DFT results

Compound & Space group & System & Theory & Remark & Highest-frequency Γ mode without LO–TO splitting [cm-1] & lab value \\
\hline
ordered Sn$_{0.125}$Ge$_{0.125}$Si$_{0.75}$ & No. 160 & - & GFN1-xTB (tight binding) & without LO-TO splitting & 453 & - \\
CaCo$_2$PAs & No. 107 & - & MACE-MPA-0 (machine-learned potential) & doubtful: it relaxed to a cell whose proportions differ from the given one's by over 8%; without LO-TO splitting & 336 & - \\
ordered In$_{0.4}$Ga$_{0.2}$Al$_{0.4}$P & No. 160 & - & SevenNet-l3i5 (machine-learned potential) & without LO-TO splitting & 417 & - \\
GaAs & - & -3% equibiaxial strain in (001) & LDA & without LO-TO splitting & 282 & unstrained GaAs (F-43m): highest zone-centre phonon 269.1 cm⁻¹ (polycrystal, 295 K, micro-Raman) \\
Al$_3$P$_2$As & No. 156 & +1.5% strain along [0001], no Poisson relaxation & SevenNet-0 (machine-learned potential) & without LO-TO splitting & 392 & - \\
WGeSi & I4mm & - & PET-OMat-S (machine-learned potential) & without LO-TO splitting & 349 & - \\
Ru & - & - & r²SCAN & without LO-TO splitting & 260 & - \\
C15 MgCu$_2$ & - & - & SevenNet-0 (machine-learned potential) & without LO-TO splitting & 285 & - \\
CaMgSi & No. 129 & - & GGA-PBEsol & without LO-TO splitting & 314 & - \\
CuPt-ordered InP$_{0.5}$As$_{0.5}$ & - & -0.5% uniaxial strain parallel to [0001] & GGA-PBEsol & without LO-TO splitting & 302 & - \\
HfNbN2 & P-6m2 & +2% uniaxial strain along [11-20], other dimensions held & SevenNet-0 (machine-learned potential) & without LO-TO splitting & 572 & - \\
SnSi$_2$C$_3$ & No. 119 & - & PET-OMat-S (machine-learned potential) & without LO-TO splitting & 764 & - \\